formula  space group  theory  ε<sub>s</sub>  observed
Gd<sub>2</sub>ZrO<sub>5</sub>  #63  r2SCAN, with HSE06's ε∞  12.9  -
LaSc(BO<sub>3</sub>)<sub>2</sub>  #2  r2SCAN meta-GGA  14.2  -
Na2SrO2  P-3m1  r2SCAN meta-GGA  10.4  -
CeHf7O16  P1  r2SCAN meta-GGA  24.5  -
Ba<sub>3</sub>Ir<sub>2</sub>O<sub>9</sub>  #164  r2SCAN, with HSE06's ε∞  16.7  -
La2HfTaO7F  P-1  HSE06 hybrid DFT  16.9  -
Ba2AlNbO6  Fm-3m  r2SCAN meta-GGA  28.0  -
Ca2DyTaO6  R3  r2SCAN meta-GGA  13.9  Ca(Dy0.5Ta0.5)O3 (alloy, perovskite, P21/c): static permittivity 30 (ceramic, microwave frequency)
Zn<sub>4</sub>Ti<sub>3</sub>Ge<sub>3</sub>O<sub>16</sub>  #1  r2SCAN meta-GGA  18.8  -
Ca<sub>2</sub>ErTaO<sub>6</sub>  #146  r2SCAN meta-GGA  13.7  Ca(Er0.5Ta0.5)O3 (alloy, perovskite, P21/c): static permittivity 26 (ceramic, microwave frequency)
NaSiO(OH)3  R-3  r2SCAN+rVV10  5.4  -
YHfTaO<sub>6</sub>  #14  r2SCAN meta-GGA  19.6  -
pyrochlore Y2Hf2O7  Fd-3m  HSE06 hybrid DFT  38.4  -
Mg<sub>2</sub>ScTaO<sub>6</sub>  #146  r2SCAN meta-GGA  17.8  -
Y<sub>2</sub>BiScO<sub>6</sub>  #148  r2SCAN meta-GGA  33.4  -
Hf<sub>3</sub>SnO<sub>8</sub>  #65  r2SCAN meta-GGA  21.4  Hf3SnO8 (alloy, Pbcn): static permittivity 13 (dielectric measurement)
PbAl<sub>2</sub>O<sub>4</sub>  #8  r2SCAN meta-GGA  28.7  -
LaTaO<sub>4</sub>  #15  HSE06 hybrid DFT  21.4  LaTaO4 (monoclinic P21/c): static permittivity 21.2 (ceramic, 300 K, infrared reflectivity fit)
Hf<sub>2</sub>ZrO<sub>6</sub>  #14  HSE06 hybrid DFT  17.6  -
Ba<sub>5</sub>Sr<sub>2</sub>O<sub>5</sub>(O<sub>2</sub>)<sub>2</sub>  #2  r2SCAN meta-GGA  28.0  -
LaPO<sub>4</sub>  #14  HSE06 hybrid DFT  12.0  static permittivity 10.4 (polycrystal, microwave resonance)
ZnSc<sub>3</sub>Ga<sub>5</sub>TiO<sub>15</sub>  #12  r2SCAN meta-GGA  31.3  -
MgZr<sub>2</sub>O<sub>5</sub>  #63  HSE06 hybrid DFT  12.9  -
La<sub>2</sub>WO<sub>6</sub>  #19  r2SCAN meta-GGA  23.1  -
YAlO3  R-3c  r2SCAN meta-GGA  43.6  YAlO3 (phase not stated): static permittivity 16 (77 K, at 10 GHz)
SrHf(BO3)2  R-3  HSE06 hybrid DFT  10.7  -
La<sub>3</sub>InO<sub>6</sub>  #14  r2SCAN meta-GGA  40.8  -
orthorhombic GdAlO<sub>3</sub>  -  r2SCAN, with HSE06's ε∞  19.1  static permittivity 14.7 (orthorhombic perovskite, ceramic, 298 K, microwave (X-band), sintered up to 97% dense, post-resonator method)
kyanite (Al<sub>2</sub>SiO<sub>5</sub>)  -  r2SCAN meta-GGA  8.1  static permittivity 7.8 (kyanite, at 1 MHz)
Pb<sub>3</sub>TiO<sub>5</sub>  #26  r2SCAN meta-GGA  22.1  -
Ba2SrO2(O2)  P4/nmm  r2SCAN meta-GGA  23.8  -
MgZrO<sub>3</sub>  #161  HSE06 hybrid DFT  18.2  -